Simulation summary

* Mn2AsP2 (P6_3/mmc, no. 194), ε_biax = +2.25% in the (11-20) plane: DFT-LDA computed band gap 0.00 eV
* MgAgZnSi (F-43m): DFT (PBEsol) energy of formation 0.13 eV/atom
* wurtzite CdO (P63mc): DFT (PBE) volume 17.1 Å³/atom; vs expt.: CdO (Fm-3m): volume 12.94 Å³/atom (diffraction)
* GeSc2SeTe3, 2D slab, biaxial strain ε_∥ = -0.5%: rev-vdW-DF2 (remark: doubtful: the gap is so narrow that the bands may be crossed or inverted) computed band gap 0.04 eV